Formula, Symmetry, Case, Functional, Theoretical band gap [eV], experiment
rutile GeO₂, P4₂/mnm, at 12 GPa, HSE06@PBE, 4.07, "GeO2 (rutile, P42/mnm) at ambient pressure: band gap = 4.68 eV"
LuBi₂O₄Br, P4/mmm, -, WC, 1.24, -
intermetallic In₂Ni, I4/mcm, on the lattice of Zr2Ni, DFT (PBE), 0.00, -
gallium aluminum arsenide (Ga₂AlAs₃), I4̄m2, -, DFT (PBEsol), 0.81, -
NaCl-type BaTe, -, -2% biaxial strain in the (110) plane, mBJ, 2.14, -
half-Heusler VFeSb, -, at 8 GPa, GW (G₀W₀@PBE), 0.49, -
BaScGeH, P3m1, on the lattice of BaAlGeH, LDA (VWN), 0.89, -
ordered LiBr₀.₇₅Cl₀.₂₅, Pm3̄m, -, DFT (PBE), 5.18, -
MoSi2-type OsAl₂, -, +1% biaxial strain in the (110) plane, GW (G₀W₀@PBEsol), 0.85, -
zinc blende InSb, -, at 6 GPa, DFT (PBEsol), 0.26, "InSb (cubic, F-43m) at ambient pressure: band gap = 0.18 eV (300 K)"
InB₃N₄, P4̄3m, -, DFT (PBEsol), 3.37, -
zincite (ZnO), -, +1.5% uniaxial strain along [0001], GW (G₀W₀@PBE), 1.74, unstrained ZnO (P63mc): band gap = 3.2 eV (bulk)
In, I4/mmm, -1.2% uniaxial strain along [100], PBE+D3, 0.00, "unstrained In (I4/mmm): band gap = 0 eV (a metal, no gap)"
CdCSe3, R-3c, -, DFT (LDA), 0.18, -
ordered AlAs₀.₅Sb₀.₅, P4̄m2, -1% biaxial strain in the (001) plane, GW (G₀W₀@PBE), 1.40, -
chalcopyrite ZnSiAs₂, -, -, HSE06@PBE, 1.76, "band gap = 1.7 eV (chalcopyrite, 300 K, direct)"
titanium tantalum niobium nitride (TiTa₂NbN₄), I4̄m2, on the lattice of TiTa2NbC4, DFT (LDA), 0.00, -
antifluorite Be₂C, -, -3% biaxial strain in the (001) plane, GW (G₀W₀@PBE), 1.76, -
zinc blende ZnSe, -, "-2.4% uniaxial strain along [001], other dimensions held", HSE06@PBE, 2.45, unstrained ZnSe (F-43m): band gap = 2.6 eV (300 K)
α-AlH₃, -, at 3 GPa, GW (G₀W₀@PBE), 4.70, "AlH3 (R-3c) at ambient pressure: optical gap = 3.72 eV (powder, UV-vis diffuse reflectance absorption edge)"
B1 SrTe, -, -1% uniaxial strain along [001], HSE06@PBE, 2.37, unstrained SrTe (Fm-3m): smallest direct gap = 3.6 eV (optical spectroscopy)
ordered AlP₀.₅Sb₀.₅, R3m, -, DFT (PBEsol), 0.36, -
WGeC₂, P3m1, on the lattice of WSiC2, RPBE, 0.00, -
Nb₂ZrCN₂, P3m1, -, DFT (PBEsol), 0.00, -
SrAlSiH, P3m1, -, HSE06@PBE, 1.02, "optical gap = 0.63 eV (at an unstated temperature, by optical absorption)"
beryllium zinc telluride (BeZnTe₂), P4̄m2, -, HSE06@PBE, 2.40, -
intermetallic Ru₃Rh, P6̄m2, -, DFT (r2SCAN), 0.00, -
zinc blende GaAs, -, +4.5% biaxial strain in the (001) plane, DFT (PBE), 0.00, "unstrained GaAs (zincblende, F-43m): band gap = 1.43 eV"
w-AlN, -, +4.5% biaxial strain in the (0001) plane, HSE06@PBE, 4.57, "unstrained AlN (wurtzite, P63mc): band gap = 6.2 eV (298 K)"
rock salt InTe, -, -, PBE+D3(BJ), 0.00, "InTe (tetragonal TlSe-type, I4/mcm): band gap = 0.4 eV (77 K, scanning tunnelling spectroscopy)"
zinc blende CdSe, -, -, SCAN, 0.93, band gap = 1.67 eV (zincblende)
niobium zirconium nitride (NbZrN₂), P4/nmm, on the lattice of HfZrN2, DFT (PBEsol), 0.00, -